Computed values

gray As, nanosheet, N = 2 layers; LDA; electron affinity χ 4.15 eV
Al2In4Te3Se3, sheet; r²SCAN; mixing energy relative to isostructural In2TeSe and Al2TeSe sheets 2.605 meV per atom
As2 B1 Ga1 (#115), Si substituting for B, substitution level 1/8; LDA (remark: doubtful); M_tot per cell 0.000 μ_B; largest on-site spin moment 0.000 μ_B
Ge1 O4 Si1 (#20); HSE06@PBE; calculated largest E_g near the Fermi energy 6.301 eV; calculated E_gap (HOMO-LUMO) 6.301 eV
Sb1 Sc1 Se2 Te1 (#160); PBE+D3(BJ); atomic volume 26.2 Å^3/atom
Cu1 Ga1 Se1 Te1 (#9), (010) slab, 4.2 Å slab; RPBE (remark: doubtful: it includes the strain energy of another functional's geometry); specific surface energy 0.18 J m⁻²
alpha-Ge, (001) slab, H-capped slab of thickness 4.3 Å; PBE+D3(BJ); electron affinity χ 3.24 eV
Pb1 Ti3 (#194), (0001) slab, 7.1 Å slab; GGA-PBEsol; electron work function 4.23 eV
Sc (#225); PET-MAD-S 1.6 (machine-learned potential); Hill shear modulus 19.99 GPa; Hill-averaged Young's modulus 52.29 GPa; second-order elastic constant C11 58.35 GPa; second-order elastic constant C12 38.83 GPa; second-order elastic constant C44 32.18 GPa; Hill-averaged Poisson ratio 0.308 [experiment: Sc (P63/mmc): shear modulus = 29.1 GPa (CRC handbook value), Young's modulus = 74.4 GPa (CRC handbook value); Sc (α, P63/mmc): Poisson's ratio = 0.279]
As1 Li3 (#221), (111) slab, 11.4 Å slab; RPBE (remark: doubtful: it includes the strain energy of another functional's geometry); specific surface energy 0.37 J m⁻²
LiCaN (Pnma), (010) surface, 3.6 Å film; HSE06@PBE; ionization energy 3.13 eV
Mg1 O2 Zn1 (#123), (110) slab, 8.5 Å slab; GGA-PBEsol; ionization energy 4.58 eV